We ran PBE on AcCs₃I₆ in R3̄c, No. 167 and found that its V/N is 60.5 Å³/atom. When NiCoMg in P3m1, No. 156 is calculated with r²SCAN, the V/N is 13.0 Å³/atom. When BaTaO₅H₃ in P1, No. 1 is calculated with r²SCAN+rVV10, the V/N is 10.7 Å³/atom. When Bi₂Au₂AgRb₃ in C2/m, No. 12 is calculated with r²SCAN+rVV10, the V/N is 33.2 Å³/atom. When ordered Hf₀.₅Zr₀.₅OS in R3̄m, No. 166 is calculated with r²SCAN+rVV10, the V/N is 16.6 Å³/atom. We ran r²SCAN on Mn₂CsAsPo in I4mm, No. 107 and found that its V/N is 30.6 Å³/atom. When Eu3V2O7 in I4/mmm is calculated with r²SCAN, the V/N is 12.2 Å³/atom. When MnF in Pnma is calculated with PBE, the V/N is 15.8 Å³/atom. When AlCoVHf in F4̄3m, No. 216 is calculated with PBE, the V/N is 15.1 Å³/atom. When Fe2Hf2Ta2O11 in P-1 is calculated with PBE, the V/N is 13.4 Å³/atom. We ran r²SCAN on Ac2AuAl in Fm-3m and found that its V/N is 31.0 Å³/atom. We ran r²SCAN+rVV10 on Cs2MgHgF6 in P-3m1 and found that its V/N is 19.3 Å³/atom. When Be₄Zr₃Te in P6̄m2, No. 187 is calculated with r²SCAN, the V/N is 16.3 Å³/atom. We ran PBEsol on IrTaBa₂Se₆ in P3̄m1, No. 164 and found that its V/N is 25.3 Å³/atom. We ran r²SCAN on FeCrYSi₂ in P4/nmm, No. 129 and found that its V/N is 16.3 Å³/atom. We ran r²SCAN+U on MnMg₂O₃ in C2/m, No. 12 and found that its V/N is 9.9 Å³/atom. We ran r²SCAN on L21 Ni₂MgSb and found that its V/N is 14.3 Å³/atom. In experiments on Ni2MgSb (Fm-3m), the volume is 13.84 Å³/atom (diffraction). When CuCsO₂ in Cmcm, No. 63 is calculated with r²SCAN+U, the V/N is 21.9 Å³/atom. Measurements on it find a volume of 21.59 Å³/atom (diffraction). We ran r²SCAN on Ti₂TlF₇ in Cmmm, No. 65 and found that its V/N is 13.7 Å³/atom. When Zr2Se5S in Pm is calculated with r²SCAN+rVV10, the V/N is 23.4 Å³/atom. We ran r²SCAN on Fe₂ZrP₂ in Pnma, No. 62 (non-spin-polarized) and found that its V/N is 12.6 Å³/atom. When InCuTm₂ in Fm3̄m, No. 225 is calculated with r²SCAN, the V/N is 22.8 Å³/atom. When Ac2HfTiO6 in P21/c is calculated with r²SCAN, the V/N is 14.1 Å³/atom. When Bi₃Ba₅ in P6₃/mcm, No. 193 (non-spin-polarized) is calculated with r²SCAN, the V/N is 45.5 Å³/atom.